At the HSE06+D3(BJ) level, C4H9N7 (space group #11) (under 2 GPa pressure) shows a calculated smallest direct gap of 6.412 eV and a hole mass (harmonic mean over directions) of 4.461 m_e.

At the r2SCAN+D3(BJ) level, Mg2AgGaTe3Se (space group #8) (remark: doubtful: it includes the strain energy of another functional's geometry) shows a formation energy of -0.73 eV/atom.

At the PBEsol level, ZrV3Co4Ge4 (space group #6) shows a formation energy of -0.46 eV/atom.

According to CAM-B3LYP, C9H7As3 (space group #2) has a calculated smallest direct gap of 4.136 eV.

At the EAM (force field) level, CoNi5Al (space group #107) (remark: doubtful: it relaxed to a cell whose proportions differ from the given one's by over 8%) shows a bulk modulus of 117 GPa.

According to PBEsol+DMFT, Ni4S (space group #121) (keeping the Pd4S lattice) has a largest lasting moment of a d shell in the paramagnet of 0.389 μB, a largest instantaneous moment of a d shell of 1.019 μB and a mass enhancement of the quasiparticles of 2.742.

According to r2SCAN+D3(BJ), Nb2CSe2 (space group #164) has a volume of 17.2 Å³/atom.

At the PBEsol+DMFT level, Ru2VO6 (space group #136) shows a largest lasting moment of a d shell in the paramagnet of 0.518 μB, a largest instantaneous moment of a d shell of 1.615 μB and a mass enhancement of the quasiparticles of 1.543.

At the HSE06 level, ThSeF2 (space group Pmmn) (remark: doubtful: it includes the strain energy of another functional's geometry) shows a formation energy of -3.44 eV/atom.

At the HSE06 level, YP5 (yttrium pentaphosphide) (space group #11) (+3% [100] uniaxial strain) shows a longest distance from P to its first shell of neighbours of 2.200 Å and a mean transverse strain of -0.472 %.

According to PBEsol, GaAl4N2P3 (space group #160) has a volume of 16.3 Å³/atom.

At the MACE-MPA-0 (machine-learned potential) level, CdBi2S4 (space group #12) shows a formation energy of -0.43 eV/atom.

At the OFR2 level, δ-Sb2Te (+1.5% [11-20] uniaxial strain) shows a density of states within about 0.2 eV of the Fermi level of 0.067 states/eV per atom.

At the vdW-DF level, Zn8SeTe7 (space group #25) (remark: doubtful: it includes the strain energy of another functional's geometry) shows a formation energy of -0.45 eV/atom.

According to PBEsol, In4Al3P5Bi2 (space group #160) has a formation energy of -0.12 eV/atom.

According to HSE06, RhNiSi3Ge (space group P21/m) (remark: doubtful: it includes the strain energy of another functional's geometry) has a formation energy of -0.43 eV/atom.

According to r2SCAN+D3(BJ), CH7N7O4 (space group #7) ((001) biaxial strain, ε = -1%) has a calculated smallest direct gap of 2.618 eV.

According to r²SCAN, BeAg2VSe4 (space group I-4) has a density of 5.388 g/cm³, a mean distance to the nearest neighbour of 2.351 Å, a lattice constant a of 5.826 Å, a lattice constant c of 10.74 Å and a mean distance from the V site to its 4 nearest neighbours of 2.361 Å.

According to r²SCAN, Cs2PtSb2 (space group #63) has a mean electron effective mass of 0.58 m_e.

According to r²SCAN, BaCu2O3 (space group Cmmm) has a longest distance from Ba to its first shell of neighbours of 2.802 Å.

According to r²SCAN, HfTiSi2C4 (space group #156) has an onset of strong absorption (10 per μm) of 1.416 eV, a reflectance at 589 nm of 30.28 %, a refractive index at 589 nm of 3.132, an extinction coefficient at 589 nm of 0.946, a refractive index at 193 nm of 2.523 and an extinction coefficient at 193 nm of 2.038.

According to HSE06, MgCd3S3Te (space group #156) has a calculated band gap of 0.87 eV.

At the HISS level, Sc4TiCd5 (space group P4/mmm) (+0.5% biaxial strain in the (110) plane) shows a calculated band gap of 0.00 eV.

At the PBEsol level, B6NAs5 (space group #25) shows a calculated band gap of 0.21 eV.

According to AM05, Au3PO4 (space group #121) has a density of states within about 0.2 eV of the Fermi level of 0.283 states/eV per atom.

At the MACE-MPA-0 (machine-learned potential) level, Fe4Pd3 (space group #139) shows a shear modulus (Hill average) of 61.81 GPa, a Young's modulus (Hill average) of 164.0 GPa, an elastic constant C11 of 262.2 GPa, an elastic constant C12 of 68.58 GPa, an elastic constant C13 of 139.8 GPa and an elastic constant C33 of 200.1 GPa.

In experiments on C2H8ClN5O (P-1) at ambient pressure, the volume is 9.67 Å³/atom (120 K, diffraction). According to HSE06+D3, C2H8ClN5O (space group #2) (under 2 GPa pressure) has a volume of 8.6 Å³/atom.

At the r²SCAN level, Zr6N (space group #162) (+1% axial strain along [11-20] at fixed cross-section) shows a mean distance to the nearest neighbour of 2.261 Å, a shortest distance from Zr to its first shell of neighbours of 2.258 Å and a longest distance from Zr to its first shell of neighbours of 2.269 Å.

At the HSE06 level, CaAg6Ge2 (space group #123) ((001) biaxial strain, ε = +1%) shows a calculated band gap of 0.00 eV.

According to PBEsol, Li2SnF6 (lithium hexafluorostannate) (space group #162) has a shear modulus (Hill average) of 38.07 GPa, a Young's modulus (Hill average) of 94.80 GPa, an elastic constant C11 of 101.8 GPa, an elastic constant C12 of 31.95 GPa and an elastic constant C13 of 44.59 GPa.

At the LDA level, Mg2HfAl (space group P4/mmm) (on the lattice of Mg2HfIn) shows a density of states within about 0.2 eV of the Fermi level of 0.468 states/eV per atom and a mean Fermi velocity of 4.984 10⁵ m/s.

According to mBEEF, ScAs (scandium monoarsenide) (space group #221) (keeping the ScSb lattice) (remark: doubtful) has a mean Fermi velocity of 3.198 10⁵ m/s.